Calculated properties

formula & space group & system & functional & volume [Å³/atom] & observed \\
\hline
ilmenite-type MgGeO3 & R-3 & - & r²SCAN+D3(BJ) & 9.6 & volume 9.67 Å³/atom (diffraction) \\
niobium titanium carbide Nb₄TiC₃ & P6₃/mmc & P = 16 GPa & DFT-PBEsol & 12.2 & - \\